Q: What does DFT (PBEsol) give for monoclinic Ca4CdSe6Sr in C2/m (remark: without LO-TO splitting)?
A: The top zone-centre optical mode is 232 cm-1.

Q: What does MACE-MPA-0 (machine-learned potential) give for monoclinic K2Li2O4Pt in C2/m (remark: without LO-TO splitting)?
A: The top zone-centre optical mode is 645 cm-1.

Q: What does PET-OMat-S (machine-learned potential) give for rhombohedral Mg2S3Te2Zn3 in R3m (uniaxial strain ε = +2% along [1-100]) (remark: without LO-TO splitting)?
A: The top zone-centre optical mode is 346 cm-1.

Task: estimate the GFN1-xTB (tight binding) result for rhombohedral ordered Ga0.5Al0.5P in R3m ((0001) biaxial strain, ε∥ = +1.5%, ε⊥ = 0) (remark: without LO-TO splitting).
Answer: top zone-centre optical mode 352 cm-1

Task: estimate the PET-OMat-S (machine-learned potential) result for trigonal AgCl6KSn in P312 (remark: without LO-TO splitting).
Answer: top zone-centre optical mode 274 cm-1

Task: estimate the rVV10 result for orthorhombic InSbSe3 in Cmc2_1 (uniaxially strained by +3% along [100], zero transverse strain) (remark: without LO-TO splitting).
Answer: top zone-centre optical mode 197 cm-1

Task: estimate the DFT (r2SCAN) result for orthorhombic Hg4S2SeTe in Amm2 (constrained to the Cd4S2SeTe lattice) (remark: without LO-TO splitting).
Answer: top zone-centre optical mode 254 cm-1

Q: What does HSE12s give for Zr2S in P-3m1 (remark: without LO-TO splitting)?
A: The top zone-centre optical mode is 375 cm-1.

Task: estimate the DFT (PBEsol) result for CaSO4 in Pmn21 (remark: without LO-TO splitting).
Answer: top zone-centre optical mode 1130 cm-1
In experiments on CaSO4 (Cmcm), the highest zone-centre phonon is 1160 cm⁻¹ (Raman).

Q: What does DFT (PBEsol) give for rhombohedral Co3IrNb2 in R-3m (constrained to the Zr2IrCo3 lattice) (remark: without LO-TO splitting)?
A: The top zone-centre optical mode is 303 cm-1.

Task: estimate the DFT (PBEsol) result for orthorhombic ditantalum pentoxide in Cmmm (under +1.8% shear between [100] and [010]) (remark: without LO-TO splitting).
Answer: top zone-centre optical mode 849 cm-1

Q: What does DFT (PBEsol) give for hexagonal KNbS2 in P6_3/mmc (remark: without LO-TO splitting)?
A: The top zone-centre optical mode is 415 cm-1.

Task: estimate the DFT (PBEsol) result for GdCuOSe in P4/nmm (+0.75% uniaxial strain along [100]) (remark: without LO-TO splitting).
Answer: top zone-centre optical mode 494 cm-1

Q: What does HISS give for hexagonal Mo2P3 in P-6m2 (+2.25% equibiaxial strain in (0001)) (remark: without LO-TO splitting)?
A: The top zone-centre optical mode is 603 cm-1.

Task: estimate the DFT (PBEsol) result for tetragonal BC2Hg2 in I4/mmm (remark: without LO-TO splitting).
Answer: top zone-centre optical mode 1422 cm-1

Q: What does rVV10 give for monoclinic FO2PbSb in P2_1/m (remark: without LO-TO splitting)?
A: The top zone-centre optical mode is 599 cm-1.

Q: What does DFT (r2SCAN) give for Zn2Al in Cmmm (remark: without LO-TO splitting)?
A: The top zone-centre optical mode is 267 cm-1.

Q: What does DFT (r2SCAN) give for rhombohedral Al2CuNiPt2 in R3m (under +6.75% shear between [1-100] and [11-20]) (remark: without LO-TO splitting)?
A: The top zone-centre optical mode is 333 cm-1.

Q: What does DFT (PBEsol) give for trigonal Al2CuPt3 in P3m1 (remark: without LO-TO splitting)?
A: The top zone-centre optical mode is 393 cm-1.

Task: estimate the DFT (PBEsol) result for zincblende aluminium antimonide (+2.4% equibiaxial strain in (110)) (remark: without LO-TO splitting).
Answer: top zone-centre optical mode 304 cm-1
As measured, unstrained AlSb (F-43m) has a highest zone-centre phonon of 319 cm⁻¹ (infrared reststrahlen reflectivity).

Task: estimate the PET-OMAD-S (machine-learned potential) result for cubic AuMg3N in Pm-3m (remark: without LO-TO splitting).
Answer: top zone-centre optical mode 519 cm-1

Task: estimate the PET-MAD-S 1.6 (machine-learned potential) result for Li2LaAgI6 in P-3m1 (remark: without LO-TO splitting).
Answer: top zone-centre optical mode 312 cm-1

Task: estimate the DFT (r2SCAN) result for tetragonal ordered Rb2S0.5Se0.5 in P4/mmm ((001) biaxial strain, ε∥ = +1%, ε⊥ = 0) (remark: without LO-TO splitting).
Answer: top zone-centre optical mode 153 cm-1

Task: estimate the DFT (PBEsol) result for tetragonal B4N5Sc in I-4m2 (remark: without LO-TO splitting).
Answer: top zone-centre optical mode 1114 cm-1